According to mBJ, ZrPtGe (#216) has a conduction-band effective mass of 1.19 m_0. According to r²SCAN, a sheet of ScBiSe2Te (two layers, parallel, Te over a deeper Se) (remark: doubtful: the gap is so narrow that the bands may be crossed or inverted) has a theoretical minimum direct energy gap of 0.351 eV. At the DFT-LDA level, MnFeNi (I4mm) (remark: doubtful) shows a mean density of states in a window of roughly ±0.4 eV centred on E_F of 1.394 states/eV per atom, a spin polarization around the Fermi energy of -12.77 % and a highest spin magnetic moment among all atomic sites of 1.321 μ_B. At the GGA-PBEsol level, ordered MnAs0.5P0.5 (#14) (2/2 superlattice) (remark: doubtful) shows a mean density of states in a window of roughly ±0.4 eV centred on E_F of 0.651 states/eV per atom and a spin polarization around the Fermi energy of -36.02 %. At the GGA-PBE level, Nb2CN (#187) (4/4 superlattice) shows a mean atomic volume of 11.3 Å³/atom. At the MACE-MPA-0 (machine-learned potential) level, Hg2PbGeO6 (#155) (2/2 superlattice) shows a mean atomic volume of 13.1 Å³/atom. According to SevenNet-l3i5 (machine-learned potential), NaLaTiSnO6 (P4mm) (1 + 1 superlattice) has a heat of formation of -2.56 eV atom⁻¹. According to GGA-PBEsol, In2GaAlAs4 (#8) has a density of 5.117 g/cc, an average distance from each atom to its closest neighbor of 2.497 Å, a lattice parameter a of 13.80 Å, a b-axis lattice constant of 4.158 Å, a c-axis length of 7.190 Å and an interaxial angle β in the conventional cell of 100.1 °. According to GGA-PBE, ScInGaAlO6 (#146) (2/2 superlattice) (remark: doubtful) has a hole eff. mass (directional harmonic avg.) of 5.369 m_0. At the GGA-PBE level, BaPtAl (#187) shows a mean density of states in a window of roughly ±0.4 eV centred on E_F of 0.788 states/eV per atom. According to GGA-PBE, NiPdAgSn (#123) (2/2 superlattice) has a mean atomic volume of 16.2 Å³/atom. According to DFT-LDA, an ultrathin sheet of TiSeTe has a mean density of states in a window of roughly ±0.2 eV centred on E_F of 0.455 states/eV per atom. According to PBEsol+D3(BJ), a sheet of InGaSe2 (two layers, turned 180°, Se over In) (remark: doubtful) has a conduction band minimum below the vacuum level of 4.61 eV. According to GGA-PBE, In2GaAlSb2As2 (Pm) (1 + 1 superlattice) has a heat of formation of -0.18 eV atom⁻¹. According to GGA-PBEsol, Al2GaP3 (P3m1) has a hole eff. mass (directional harmonic avg.) of 0.285 m_0. According to MACE-MPA-0 (machine-learned potential), InGaNAs (#7) (2/2 superlattice) has a mean atomic volume of 19.4 Å³/atom. At the PBE+D3(BJ) level, a sheet of LaLuGeI2 (remark: doubtful) shows an IP of 4.57 eV. According to rev-vdW-DF2, SnPbS2 (P21/m) (4 + 4 superlattice) has a conduction-band effective mass of 0.26 m_0. According to GGA-PBE, CoPtNi4Cu2 (#156) (1/1 superlattice) has a magnetic moment of 0.53 μB per atom. At the GGA-PBEsol level, CrSiMo2N4 (#187) (1/1 superlattice) shows a density of 7.667 g/cc, an average distance from each atom to its closest neighbor of 2.034 Å, a lattice parameter a of 2.730 Å, a c-axis length of 11.01 Å, an average distance d_avg from Cr to the 6 nearest atoms of 2.018 Å and an average distance d_avg from Si to the 6 nearest atoms of 1.980 Å. According to GGA-PBEsol, MnFeCo2Pd2Ni2 (#47) (2/2 superlattice) has an average distance d_avg from Mn to the 12 nearest atoms of 2.568 Å. According to GGA-PBEsol, InBPSb (#156) has a theoretical E_g of 0.18 eV. According to GGA-PBEsol, Sc2InN3 (P3m1) has a mean atomic volume of 14.6 Å³/atom. According to GGA-PBEsol, Zn4TeSeS2 (#6) (2/2 superlattice) has a hole eff. mass (directional harmonic avg.) of 0.317 m_0. At the PBE+D3(BJ) level, an ultrathin sheet of InSe (indium(II) selenide) (2L, θ = 180°, Se-over-hollow registry) shows a conduction band minimum below the vacuum level of 4.62 eV. At the GGA-PBE level, La2Y2SbBi3 (#25) (2/2 superlattice) shows a heat of formation of -1.04 eV atom⁻¹. According to PBE+D3(BJ), an ultrathin sheet of PtSSe (bilayer, 0° twist, Se atop Se) has an adhesion energy between the two layers of 0.555 J/m^2. At the PET-OMAD-S (machine-learned potential) level, ScAg2Mg (#225) shows a mean atomic volume of 18.4 Å³/atom. According to DFT-LDA, AuBiPCl (#160) has a mean density of states in a window of roughly ±0.4 eV centred on E_F of 0.506 states/eV per atom. At the DFT-LDA level, an ultrathin sheet of MnS2 (manganese disulphide) (bilayer, parallel stacking, S over Mn) shows a magnetic moment of 0.89 μB per atom. At the r2SCAN+D3(BJ) level, Ag3Au3In2 (#187) (remark: doubtful: the average over energy may be far from the value at the Fermi level itself, and can even change the other way) shows a mean density of states in a window of roughly ±0.4 eV centred on E_F of 0.302 states/eV per atom. According to GGA-PBEsol, dhcp Al (P63/mmc) has a mean atomic volume of 16.3 Å³/atom. Experimentally, Al (Fm-3m) has a volume of 16.41 Å³/atom (diffraction).